{"compound": "UPt2Ge2", "space_group": "P4/nmm, tetragonal", "lab value": "a = 4.33, c = 9.752 Å (CaBe2Ge2 type)", "method": "PBEsol", "crystallographic density D_x [g/cm3]": 14.23, "mean nearest-neighbor separation [Å]": 2.599, "a [Å]": 4.255, "cell length c [Å]": 9.970, "d_avg (Pt site to first-shell neighbours) [Å]": 2.480}
{"compound": "1T-hafnium disulphide", "space_group": "P-3m1, trigonal", "system": "-1% uniaxial strain parallel to [0001]", "method": "r2SCAN", "electron band mass [m₀]": 0.60}
{"compound": "PtAgF6", "space_group": "R-3, rhombohedral", "system": "R-3 starting geometry", "method": "PBEsol", "near-Fermi-level density of states (DOS, window half-width ≈ 0.4 eV) [states/eV per atom]": 0.738}
{"compound": "LaY3Si4", "space_group": "Cm, monoclinic", "system": "Cm atomic arrangement with 44% mixed pairs", "method": "MS0", "remark": "doubtful: it includes the strain energy of another functional's geometry", "E_form [eV atom⁻¹]": -0.72}
{"compound": "Ga2AlB2As5", "space_group": "Cm, monoclinic", "system": "ε_biax = +1% in the (010) plane, all other strains zero", "method": "AK13", "electron band mass [m₀]": 0.27}
{"compound": "MnZn2", "space_group": "P4/mmm", "method": "LDA", "remark": "not the ground state", "near-Fermi-level density of states (DOS, window half-width ≈ 0.2 eV) [states/eV per atom]": 0.873, "mean magnitude of the group velocity on the Fermi surface [10⁵ m/s]": 3.300, "DOS spin polarization near E_F [%]": -56.64, "largest atomic spin magnetic moment [μB]": 2.566}
{"compound": "copper indium ditelluride (CuInTe2)", "space_group": "I-42d, tetragonal", "lab value": "volume = 29.33 Å³/atom (diffraction)", "method": "CHGNet 0.3.0 (machine-learned potential)", "atomic volume [Å³/atom]": 31.2}
{"compound": "CuWO3F2", "space_group": "P21/m", "method": "r2SCAN", "largest atomic spin magnetic moment [μB]": 0.742}